At the PBEsol level, hunchunite (Au2Pb) (biaxially strained by +2.4% in the (110) plane) (remark: doubtful) shows an energy difference ΔE with respect to the unstrained lattice of 9.375 meV per atom.

At the PBE level, tetragonal O6 Pb2 Sn1 Zr1 (P4/mmm, #123) (remark: without LO-TO splitting) shows a highest-frequency Γ mode without LO–TO splitting of 716 cm^-1.

According to GLLB-SC, trigonal ordered Ga0.5Al0.5N (P3m1, #156) has a directionally averaged hole effective mass (harmonic mean) of 0.718 m0.

Experimentally, CoTi (Pm-3m) has a bulk modulus of 154 GPa. At the PBEsol level, B2 CoTi (Pm-3m, #221) shows a B_0 of 181 GPa.

At the PBE level, tetragonal Ag3 Br2 Cl2 Li1 (P4mm, #99) (+2% [100] uniaxial strain, lateral dimensions fixed) shows a calculated direct band gap of 2.366 eV.

According to RPBE, monoclinic ordered CdS0.25Se0.75 (Cm, #8) (under uniaxial strain of +2% in the [010] direction) has a volume of 29.7 Å³ per atom.

At the PET-OMat-S (machine-learned potential) level, cubic Ag1 Cu1 Ni2 (Fm-3m, #225) shows an elastic constant C11 of 144.7 GPa, an elastic constant C12 of 149.7 GPa and an elastic constant C44 of 83.58 GPa.

According to PBEsol, In3GaO6 (R3) (-2.4% biaxial strain in the (11-20) plane) has a unit-cell parameter c of 13.88 Å, a mass density of 7.309 g cm⁻³, an average nearest-neighbor distance of 2.026 Å, a shortest center-to-vertex distance in the In coordination polyhedron of 2.085 Å, a distance from In to its farthest first-shell neighbor of 2.288 Å and a strain along the (11-20) plane normal of 2.168 %.

According to r²SCAN+D4, η2-AlCu (biaxially strained by +1% in the (001) plane) has a density of states N(E) averaged over approximately E_F ± 0.2 eV of 0.192 states/eV per atom.

At the SevenNet-l3i5 (machine-learned potential) level, tetragonal Cu1 O2 Sn1 (P4mm, #99) (remark: doubtful: it includes the strain energy of another functional's geometry) shows an enthalpy of formation of -0.85 eV atom⁻¹.

According to PBE+D3(BJ), Cd3Ga2SnO8 (Cm) (remark: doubtful) has a directionally averaged hole effective mass (harmonic mean) of 1.909 m0.

According to LDA, monoclinic Hf1 N4 Si2 (Cc, #9) has a calculated direct band gap of 1.986 eV.

At the LAK level, FeReS4 (P2/m) shows a density of states N(E) averaged over approximately E_F ± 0.2 eV of 0.215 states/eV per atom.

Experiment gives unstrained Gd2O3 (Ia-3) a band gap of 5.5 eV. According to r2SCAN, hexagonal Gd2O3 (+2% (0001) biaxial strain, out-of-plane dimension fixed) has a calculated VBM–CBM gap of 4.03 eV.

According to PBE, a nanosheet of Hf1 S2 Se2 Sn1 (uniaxially strained in-plane by -1.5%, normal to a shortest lattice vector) (remark: doubtful) has an electron work function of 5.88 eV.

At the WC level, BaSrO2 (R-3m) shows a volume of 18.7 Å³ per atom.